[r²SCAN] IrCoNi₂Al₄ [Pmmm, #47] (remark: doubtful: it includes the strain energy of another functional's geometry): formation energy = -0.74 eV per atom
[DFT-LDA] TiCo [R3̄m, #166] (remark: doubtful: it includes the strain energy of another functional's geometry): formation energy = -0.11 eV per atom [observed: TiCo (Pm-3m): formation enthalpy -82.6 kJ/mol (298 K, direct synthesis calorimetry)]
[GGA-PBE] SbFeO₃ [R3m, #160]: formation energy = -1.24 eV per atom
[GGA-PBEsol] NiAs-type TiSb [P6₃/mmc, #194]: formation energy = -0.51 eV per atom [observed: formation enthalpy -126.6 kJ/mol (powder, 298 K, high-temperature direct synthesis calorimetry)]
[optB88-vdW] HfZrO₄ [P2₁/c, #14] (remark: doubtful: it includes the strain energy of another functional's geometry): formation energy = -3.78 eV per atom
[MACE-MPA-0 (machine-learned potential)] ZrGeO4 [Pmc21]: formation energy = -2.51 eV per atom
[SCAN] SnSiGe₂ [R3m, #160] (remark: doubtful: it includes the strain energy of another functional's geometry): formation energy = 0.11 eV per atom
[r²SCAN] La2Ru3Fe3Si4 [P2/m] (remark: doubtful: it includes the strain energy of another functional's geometry): formation energy = -0.49 eV per atom
[r²SCAN] Pb2ZrNbO6 [P4/mmm], started as P4/mmm: formation energy = -2.45 eV per atom
[GGA-PBE] InGaP₂ [P3m1, #156]: formation energy = -0.29 eV per atom
[PBE+D3(BJ)] TaMoSb₂Cl₂ [P6̄m2, #187]: formation energy = -0.33 eV per atom
[WC] Ge₅Sn [R32, #155] (remark: doubtful: it includes the strain energy of another functional's geometry): formation energy = 0.26 eV per atom
[GGA-PBE] NaAuH₂O₂ [Pm, #6] (remark: doubtful: it includes the strain energy of another functional's geometry): formation energy = -0.64 eV per atom
[GGA-PBEsol] B1 SrO: formation energy = -2.83 eV per atom [observed: formation enthalpy -592 kJ/mol (298 K, Kubaschewski thermochemical tables)]
[PET-OMat-S (machine-learned potential)] Mg₅Zn₃SSe₇ [R3m, #160]: formation energy = -1.06 eV per atom
[PET-OMAD-S (machine-learned potential)] ZrAlC₂ [P4/mmm, #123]: formation energy = -0.02 eV per atom